{"compound": "magnesium tin oxide (MgSn2O3)", "space_group": "P3m1", "method": "PBE", "theoretical E_g^dir [eV]": 0.555}
{"compound": "cadmium(II) chloride (CdCl2)", "space_group": "R-3m", "system": "-2% uniaxial strain along [11-20]", "method": "HSE06@PBE", "theoretical E_g^dir [eV]": 4.906, "experiment": "unstrained CdCl2 (R-3m): band gap 6.4 eV (single crystal, near-normal-incidence reflectance)"}
{"compound": "Ga2AlP2As", "space_group": "P3m1", "system": "-1.2% biaxial strain in the (0001) plane", "method": "r2SCAN", "theoretical E_g^dir [eV]": 1.792}
{"compound": "beryllium zinc oxide (BeZnO2)", "space_group": "P3m1", "system": "+0.75% biaxial strain in the (0001) plane", "method": "GW (G0W0 from PBE)", "theoretical E_g^dir [eV]": 4.085}
{"compound": "lead titanium oxide (PbTiO3)", "space_group": "Amm2", "system": "+2% biaxial strain in the (001) plane", "method": "PBE0", "theoretical E_g^dir [eV]": 4.358}
{"compound": "Ruddlesden–Popper Li2La2Ti3O10", "system": "at 16 GPa", "method": "HSE06", "theoretical E_g^dir [eV]": 3.516, "experiment": "Li2La2Ti3O10 (I4/mmm) at ambient pressure: band gap 3.64 eV (powder)"}
{"compound": "h-BN", "space_group": "P63/mmc", "system": "-1% biaxial strain in the (0001) plane", "method": "optB88-vdW", "theoretical E_g^dir [eV]": 3.690, "experiment": "BN (hexagonal (layered), P63/mmc): smallest direct gap 6.42 eV (film, 300 K, photocurrent excitation spectroscopy)"}
{"compound": "lithium copper oxide (LiCuO)", "space_group": "Cmcm", "method": "r2SCAN", "theoretical E_g^dir [eV]": 1.546}
{"compound": "ordered MoS1.5Se0.5", "space_group": "P21/m", "system": "+1.5% uniaxial strain along [010]", "method": "PBE0@PBE", "theoretical E_g^dir [eV]": 2.506}
{"compound": "ZrSnS3Se", "space_group": "P3m1", "system": "on the lattice of TiSnS3Se", "method": "r2SCAN0", "theoretical E_g^dir [eV]": 2.780}
{"compound": "yttrium orthoniobate (YNbO4)", "space_group": "Cmmm", "system": "at 6 GPa", "method": "LAK", "theoretical E_g^dir [eV]": 2.952, "experiment": "YNbO4 (C2/c) at ambient pressure: band gap 4.1 eV (powder, absorption edge and luminescence excitation)"}
{"compound": "ordered TlGaS0.75Se1.25", "space_group": "P3m1", "system": "-2% biaxial strain in the (0001) plane", "method": "PBE", "theoretical E_g^dir [eV]": 0.361}
{"compound": "WMoO6", "system": "sheet, +1% uniaxial strain along a shortest lattice vector", "method": "PBEsol+U", "theoretical E_g^dir [eV]": 2.323}
{"compound": "ordered AlIn0.5Ga0.5O3", "space_group": "P-6m2", "method": "PBEsol", "theoretical E_g^dir [eV]": 2.047}
{"compound": "ordered AlSe0.5S0.5", "space_group": "P-6m2", "system": "+2.4% biaxial strain in the (0001) plane, other dimensions held", "method": "LDA", "theoretical E_g^dir [eV]": 1.717}
{"compound": "lithium silver fluoride (LiAgF2)", "space_group": "R-3m", "system": "-1% uniaxial strain along [1-100]", "method": "PBE+D3(BJ)", "theoretical E_g^dir [eV]": 3.028}
{"compound": "RbZn4As3", "space_group": "P4/mmm", "system": "+1.6% uniaxial strain along [110], other dimensions held", "method": "HSE06", "theoretical E_g^dir [eV]": 0.592, "experiment": "unstrained RbZn4As3 (P4/mmm): band gap 0.58 eV (polycrystal, Arrhenius fit of intrinsic resistivity above 595 K)"}
{"compound": "zirconium orthosilicate (ZrSiO4)", "space_group": "P63mc", "system": "+3% biaxial strain in the (0001) plane, other dimensions held", "method": "LAK", "theoretical E_g^dir [eV]": 4.936}
{"compound": "wurtzite cuprous chloride", "space_group": "P63mc", "system": "-2% uniaxial strain along [11-20]", "method": "PBE+D4", "theoretical E_g^dir [eV]": 0.396, "experiment": "unstrained CuCl (F-43m): band gap 3.31 eV"}
{"compound": "orthorhombic zinc germanium dinitride", "space_group": "Pna21", "system": "+1% biaxial strain in the (001) plane, other dimensions held", "method": "PBE0@PBE", "theoretical E_g^dir [eV]": 3.502, "experiment": "unstrained ZnGeN2 (Pna21): band gap 3.2 eV"}
{"compound": "zinc-blende beryllia", "system": "-0.8% biaxial strain in the (111) plane", "method": "PBEsol", "theoretical E_g^dir [eV]": 7.335, "experiment": "unstrained BeO (P63mc): band gap 10.5 eV"}
{"compound": "lead calcium zirconium oxide (PbCaZr2O6)", "space_group": "P4/mmm", "method": "optB86b-vdW", "theoretical E_g^dir [eV]": 3.422}
{"compound": "Au2BrF", "space_group": "I41md", "method": "PBE+D3(BJ)", "theoretical E_g^dir [eV]": 0.781}
{"compound": "YSc2InN4", "space_group": "Pmm2", "system": "+1% biaxial strain in the (001) plane", "method": "WC", "theoretical E_g^dir [eV]": 0.646}